trigonal Mo1 S3 Se1 W1 (space group P3m1, trigonal) / vdW-DF3-opt1 / volume: 18.3 Å³ per atom
rhombohedral P1 Rh4 Si1 (space group R3̄m, rhombohedral) / PBEsol / volume: 14.0 Å³ per atom
monoclinic Br4 I2 Rb2 Se1 (space group C2/m, monoclinic) / optB88-vdW / volume: 36.0 Å³ per atom
trigonal Ba1 La2 O3 (space group P3̄m1, trigonal) / AM05 / volume: 17.9 Å³ per atom
GeSi3 (space group P-4m2) / r2SCAN / volume: 20.7 Å³ per atom
hexagonal C1 Nb2 Zn1 (space group P6₃/mmc, hexagonal), +1% (101̄0) biaxial strain / PBEsol / volume: 14.4 Å³ per atom
tetragonal Ca2 Se1 Te1 (space group P4/mmm, tetragonal) / r2SCAN / volume: 29.4 Å³ per atom
monoclinic Be2 Li3 Na1 Te4 (space group Cm, monoclinic) / PBEsol / volume: 22.3 Å³ per atom
monoclinic Mg1 Mo1 O4 (space group C2/c, monoclinic) / HISS / volume: 11.3 Å³ per atom; vs experimental value: Mg1 Mo1 O4 (C2/m): volume 13.23 Å³/atom (293 K, diffraction)
hexagonal Lu2 O2 S1 (space group P6₃/mmc, hexagonal) / PBEsol / volume: 15.2 Å³ per atom
cubic Bi2 Pd1 (space group Fm3̄m, cubic) / LDA / volume: 24.9 Å³ per atom; vs experimental value: Bi2 Pd1 (I4/mmm): volume 24.46 Å³/atom (diffraction)
YZnSn2 (space group P4/nmm) / r2SCAN / volume: 23.2 Å³ per atom
ZrPdAl (space group Imma) / PBEsol / volume: 16.7 Å³ per atom
monoclinic In1 Nb1 S4 (space group P2/c, monoclinic) / MACE-MPA-0+D3(BJ) (machine-learned potential) / volume: 20.6 Å³ per atom
tetragonal K1 Na1 O1 (space group P4/nmm, tetragonal) / r2SCAN+D3(BJ)-ATM / volume: 15.9 Å³ per atom
monoclinic Br4 Cs3 Fr2 H1 (space group Cm, monoclinic) / PBEsol / volume: 45.0 Å³ per atom
rhombohedral As4 Ga4 In1 P1 (space group R3m, rhombohedral), at 3 gigapascals / r2SCAN+D4 / volume: 22.2 Å³ per atom
Zn3Al3Sb2AsSe3 (space group Cm) / r2SCAN / volume: 25.0 Å³ per atom
GaAlB2N4 (space group Cm), -0.8% biaxial strain in the (100) plane / r2SCAN / volume: 8.2 Å³ per atom
rhombohedral As1 Au3 K1 Na2 Sb1 (space group R3m, rhombohedral) / r2SCANh / volume: 25.3 Å³ per atom
rhombohedral Au2 Ba1 Ni1 (space group R3̄m, rhombohedral) / r2SCAN+rVV10+SOC / volume: 23.5 Å³ per atom
tetragonal Al1 Hf1 Ir2 Y1 (space group I4̄m2, tetragonal) / PBEsol / volume: 19.3 Å³ per atom
monoclinic Cl2 F1 O1 P1 (space group P2₁/c, monoclinic) / HSE06+D3(BJ) / volume: 21.4 Å³ per atom
monoclinic Au2 Mg1 O4 Si1 (space group C2/m, monoclinic) / TM / volume: 11.3 Å³ per atom